Calculated properties

| crystal | space group | case | experiment | functional | remark | result |
|---|---|---|---|---|---|---|
| Ag2MgGeS2Se2 | Fmm2 | - | - | DFT (PBEsol) | doubtful | m_h* (harmonic average over directions) 0.201 m0 |
| ZnBi2ZrO6 | R3 | - | - | SevenNet-0 (machine-learned potential) | - | formation energy from the elements -1.88 eV/atom |
| YScCu2Ga2 | P-3m1 | - | - | DFT-LDA | - | D(E) averaged from about 0.2 eV below to about 0.2 eV above E_F 0.507 states/eV per atom |
| BeAg2I4 | I-42m | - | - | GFN1-xTB (tight binding) | - | min. optical phonon freq. at Γ (imag. as negative) 33.87 1/cm |
| Ti8CO | Fm-3m | - | - | HSEsol | - | mean atomic volume 14.1 Å3/atom |
| FePd2Cu | P4/mmm | -0.75% uniaxial strain along [001] | - | DFT (r2SCAN) | - | length of lattice vector a 2.775 Å; unit cell dimension c 7.017 Å; density 10.21 g/cc; avg. NN distance r_NN 2.630 Å; shortest Cu–neighbor distance in the first coordination shell 2.627 Å; longest Cu bond length in the first coordination shell 2.775 Å |
| CaYNi2 | P4/mmm | lattice parameters set to CaYPt2 values | - | DFT (PBEsol) | - | D(E) averaged from about 0.2 eV below to about 0.2 eV above E_F 0.602 states/eV per atom; mean Fermi velocity ⟨v_F⟩ 4.390 10⁵ m/s |
| InAl3Sb2P2 | P3m1 | - | - | PET-MAD-S 1.6 (machine-learned potential) | - | mean atomic volume 26.2 Å3/atom |
| Y3Au3Ag3Al2Ga | Imm2 | +2.4% uniaxial strain along [001] | - | DFT (PBEsol) | - | longest Ag bond length in the first coordination shell 3.719 Å; average transverse strain -1.016 % |
| ZnCo2Ga | Fm-3m | - | - | HISS | - | mean atomic volume 11.2 Å3/atom |
| TiSiO4 | F-43m | - | Ti0.5Si0.5O2 (alloy): static permittivity 23 (sol-gel film calcined at 600 C, 0.5 kHz to 13 MHz, approximate) | DFT (PBEsol) | - | static dielectric constant κ 4.9 |
| Rb3YBr6 | R-3 | - | - | hybrid DFT (HSE06) | - | min. optical phonon freq. at Γ (imag. as negative) 33.52 1/cm |
| InGeS | R-3m | - | - | rVV10 | without LO-TO splitting | maximum zone-center phonon frequency (no LO-TO splitting) 271 1/cm |
| ScBi5Ga2O2 | I4/mmm | - | - | DFT (r2SCAN) | - | density 8.694 g/cc; avg. NN distance r_NN 2.588 Å; length of lattice vector a 6.844 Å; unit cell dimension c 10.29 Å; mean interatomic distance between scandium and its 2 nearest neighbouring atoms 1.954 Å; mean interatomic distance between bismuth and its 2 nearest neighbouring atoms 2.636 Å |
| Na4AuBr3 | Cmmm | - | - | GAM | - | calculated E_g 2.41 eV |
| Pt2Au | P-3m1 | - | - | HSE12 | - | mean atomic volume 15.8 Å3/atom |
| CrFeF6 | R-3 | - | - | LAK | not the ground state; doubtful: it includes the strain energy of another functional's geometry | formation energy from the elements -3.01 eV/atom |
| AuSn2 | R-3m | - | AuSn2 (Pbca): volume 23.88 Å³/atom (diffraction) | DFT (PBEsol) | - | mean atomic volume 24.8 Å3/atom |
| SrRhO6I | P312 | - | - | DFT (PBEsol) | - | min. optical phonon freq. at Γ (imag. as negative) 126.0 1/cm |
| In2Ga3As4Bi | I-4m2 | - | - | SCAN+rVV10 | - | mean atomic volume 26.3 Å3/atom |
| Pt2B | Fm-3m | - | - | WC | - | D(E) averaged from about 0.2 eV below to about 0.2 eV above E_F 0.246 states/eV per atom; mean Fermi velocity ⟨v_F⟩ 11.21 10⁵ m/s |
| Lu2CCl2 | R-3m | at 3 GPa | - | HSE06+D3(BJ) | - | calculated smallest direct gap 1.774 eV |
| ordered Mg0.5Hg0.5S | R-3m | - | - | DFT (PBEsol) | without LO-TO splitting | maximum zone-center phonon frequency (no LO-TO splitting) 382 1/cm |
| antiperovskite Mn4N | Pm-3m | - | ordered moment 3.53 μB (ε, for Mn, 300 K, corner site Mn I (0,0,0), neutron diffraction) | mBEEF | - | D(E) averaged from about 0.2 eV below to about 0.2 eV above E_F 0.907 states/eV per atom; spin polarization P close to the Fermi level -70.12 %; maximum local spin moment 3.921 μB |